First-principles data

Q: What does PBEsol give for GdLiF4 (space group I41/a, no. 88)?
A: The lattice constant a is 5.211 Å and the cell length c is 10.886 Å.

Task: estimate the G0W0 from PBE result for Li2WO6Te (space group P21/c, no. 14) (on the r2SCAN structure).
Answer: calculated electronic band gap 5.57 eV

As measured, V6O13 (C2/m) has a = 11.922, b = 3.68, c = 10.138 Å (on the paper's own axes).
Q: What does HSEsol give for V6O13 (space group C2/m, no. 12)?
A: The lattice constant a is 11.802 Å, the b is 3.622 Å, the cell length c is 10.034 Å and the β angle is 100.90 deg.

Experiment gives Cd4As2I3 (Pa-3) a volume of 30.46 Å³/atom (diffraction).
Task: estimate the RPBE result for Cd4As2I3 (space group Pa-3).
Answer: volume 34.8 Å3/atom

Q: What does LDA give for NaYbP2S6 (space group P-1)?
A: The formation energy from the elements is -0.85 eV/atom.

Measurements on Li2ZrO3 (C2/c) find a formation enthalpy of -1777 kJ/mol (298.15 K, isoperibol solution calorimetry).
Q: What does LDA give for monoclinic Li2ZrO3 (space group C2/c)?
A: The formation energy from the elements is -3.04 eV/atom.

In the lab, V2GeC (P63/mmc) shows a bulk modulus of 165 GPa (MAX phase).
Task: estimate the PBE+D3 result for V2GeC MAX phase.
Answer: bulk modulus B0 200 GPa

Q: What does r2SCAN, Reuss's bound, as under hydrostatic pressure give for KAl3(SO4)2(OH)6 (space group R-3m)?
A: The bulk modulus B0 is 56 GPa.

Experiment gives CrOCl (Pmmn) b = 3.864 Å (on the paper's own axes).
Task: estimate the r2SCAN result for CrOCl (space group Pmmn, no. 59).
Answer: b 3.862 Å and cell length c 8.004 Å

Task: estimate the BLYP result for Rb2ZrF6 (space group P-3m1) (remark: without LO-TO splitting).
Answer: highest Γ-point phonon frequency 544 cm-1

Measurements on VInO4 (Cmcm) find a bulk modulus of 69 GPa (powder, synchrotron X-ray diffraction in a diamond-anvil cell).
Q: What does r2SCANh, Reuss's bound, as under hydrostatic pressure give for CrVO4-type VInO4?
A: The bulk modulus B0 is 84 GPa.

Task: estimate the r2SCANh result for Ba3Cr2O8 (space group R-3m).
Answer: calculated Eg (direct) 1.43 eV

Q: What does B3LYP give for α-MoO3 (space group Pnma) (remark: it relaxed far from the starting structure; the highest of several in any direction)?
A: The longitudinal-optical (LO) phonon frequency at the Brillouin zone center is 1074 cm-1.

When Mg10Si3O14(OH)4 (superhydrous B, Pnnm) is measured, the shear modulus is 96.99 GPa (Hill average of single-crystal elastic constants) and the Poisson's ratio is 0.24 (Hill average of single-crystal elastic constants).
Q: What does HSE06 give for Mg10Si3O14(OH)4 (space group Pnn2)?
A: The G (polycrystalline average) is 97.0 GPa, the isotropic modulus of elasticity E is 240 GPa, the polycrystalline Poisson's ratio ν is 0.235, the single-crystal elastic constant C11 is 278 GPa, the single-crystal elastic constant C12 is 68.6 GPa and the single-crystal elastic constant C13 is 96.3 GPa.

Q: What does PBE0 give for δ-CsPbI3 (space group Pnma)?
A: The calculated Eg (direct) is 3.96 eV.

In experiments on NiZr2 (I4/mcm), the longitudinal speed of sound is 4.3 km/s (tetragonal CuAl2-type, 300 K, ultrasonic sound velocity), the transverse speed of sound is 1.801 km/s (tetragonal CuAl2-type, 300 K, ultrasonic sound velocity) and the Debye temperature is 240 K (polycrystal, calorimetric, relaxation calorimetry).
Task: estimate the vdW-DF-cx result for C16 NiZr2 (space group I4/mcm, no. 140).
Answer: sound velocity, longitudinal 4.63 km/s, transverse sound velocity 1.78 km/s and Debye temperature θD 226 K